Q: What does LDA give for MgY2SnN4 (magnesium yttrium tin nitride) (I-42m, #121)?
A: The calculated band gap Eg is 0.97 eV.

Task: estimate the r2SCAN result for Mg3NSb (Pm-3m) (at 5 GPa).
Answer: calculated band gap Eg 1.28 eV
When Mg3NSb (Pm-3m) is measured, the smallest direct gap is 1.3 eV (film, 295 K, optical absorption onset).

Q: What does HSE06 give for TaW3Ni2 intermetallic (Fmm2, #42)?
A: The calculated band gap Eg is 0.00 eV.

Task: estimate the WC result for Hg4Se3Te (Pmm2) (on the lattice of Cd4Se3Te).
Answer: calculated band gap Eg 0.00 eV

Task: estimate the r²SCAN+SOC result for MgPd5 intermetallic (Cmmm, #65) (-1.2% biaxial strain in the (001) plane).
Answer: calculated band gap Eg 0.00 eV

Q: What does r2SCAN give for CdPb4S3Se2 (I4mm, #107) (+1.5% biaxial strain in the (110) plane)?
A: The calculated band gap Eg is 0.58 eV.

Task: estimate the HSE06 result for Pb2FeNbO6 (lead iron niobium oxide) (P4/mmm, #123) (remark: doubtful).
Answer: calculated band gap Eg 1.28 eV
In experiments on PbFe0.5Nb0.5O3 (perovskite, Cm), the band gap is 2.67 eV (ceramic).

Task: estimate the LDA result for MnAgZnIn intermetallic (P4mm, #99) (-2.25% uniaxial strain along [110], other dimensions held).
Answer: calculated band gap Eg 0.00 eV

Task: estimate the HSE06 result for ordered Sn0.125Ge0.875 (I-42m, #121) (remark: doubtful).
Answer: calculated band gap Eg 0.30 eV
Experiment gives Sn0.125Ge0.875 (alloy, Fd-3m) a band gap of 0.44 eV (film, 295 K, micro-photoluminescence peak of the direct band-edge emission).

Task: estimate the HSE06 result for ordered Mg0.75Zn0.25O (Pmm2, #25) (+3% biaxial strain in the (001) plane).
Answer: calculated band gap Eg 3.52 eV

Task: estimate the HSE06 result for PbGeSi4 (P3m1, #156).
Answer: calculated band gap Eg 0.00 eV

Q: What does mBJ give for NaSrZnBi intermetallic (F-43m, #216)?
A: The calculated band gap Eg is 0.50 eV.

Task: estimate the DSH result for Rb3TeF (Pm-3m).
Answer: calculated band gap Eg 3.99 eV

Q: What does MS-B86bl give for chalcopyrite CdSiP2?
A: The calculated band gap Eg is 1.66 eV.
Experiment gives it a band gap of 2.1 eV (chalcopyrite, 300 K).

Task: estimate the PBEsol+U result for MgHg3ZnTe5 (R3m) (at 1.5 GPa).
Answer: calculated band gap Eg 0.00 eV

Task: estimate the TPSSh result for InAg2BS4 (I-4, #82).
Answer: calculated band gap Eg 1.87 eV

Task: estimate the TM result for Ti2CuPdGa2 intermetallic (P-6m2, #187).
Answer: calculated band gap Eg 0.00 eV

Q: What does r2SCAN give for MgInAlS4 (magnesium indium aluminum sulfide) (I-4, #82)?
A: The calculated band gap Eg is 2.99 eV.

Task: estimate the mBJ result for MgHgSe2 (R3m).
Answer: calculated band gap Eg 1.16 eV

Q: What does PBEsol give for Hf2WAl3 (R-3m) (+3% uniaxial strain along [0001], other dimensions held)?
A: The calculated band gap Eg is 0.00 eV.

Q: What does r²SCAN+SOC give for Ti2W2S7Se (P3m1, #156) (-1.5% biaxial strain in the (0001) plane)?
A: The calculated band gap Eg is 0.00 eV.

Q: What does r2SCAN give for kotulskite (PdTe) (P63/mmc) (+0.5% biaxial strain in the (0001) plane)?
A: The calculated band gap Eg is 0.00 eV.
As measured, unstrained PdTe (P63/mmc) has a band gap of 0 eV (a metal, no gap).

Task: estimate the HSE06 result for bcc Ta (-1% biaxial strain in the (111) plane).
Answer: calculated band gap Eg 0.00 eV
Experimentally, unstrained Ta (Im-3m) has a band gap of 0 eV (a metal, no gap).

Q: What does WC give for PtCaSiGe2 (I4mm, #107)?
A: The calculated band gap Eg is 0.00 eV.

Q: What does HSE06 give for Cu3Zn intermetallic (P4/mmm, #123)?
A: The calculated band gap Eg is 0.00 eV.

Task: estimate the HSE06 result for WZ InP (+1.5% uniaxial strain along [1-100]).
Answer: calculated band gap Eg 1.37 eV
When InP (P63mc) is measured, the band gap is 1.42 eV (nanostructure, 300 K, photoluminescence).

Task: estimate the HSE06 result for Tl2AsF5 (I4mm, #107).
Answer: calculated band gap Eg 4.67 eV

Q: What does r2SCAN give for CaAgF4 (calcium silver fluoride) (I4/mcm, #140)?
A: The calculated band gap Eg is 0.00 eV.

Q: What does HSE06 give for LaNbO4 (I41/a)?
A: The calculated band gap Eg is 5.88 eV.
Measurements on LaNbO4 (monoclinic fergusonite, C2/c) find a band gap of 4.35 eV (powder, UV-vis diffuse reflectance).

Task: estimate the HISS+SOC result for NiK4P2S8 (P-1, #2).
Answer: calculated band gap Eg 3.67 eV

Q: What does LDA give for Ir4P4Te3S (R3)?
A: The calculated band gap Eg is 0.75 eV.

Task: estimate the HISS result for Hf6CNO (P312, #149).
Answer: calculated band gap Eg 0.00 eV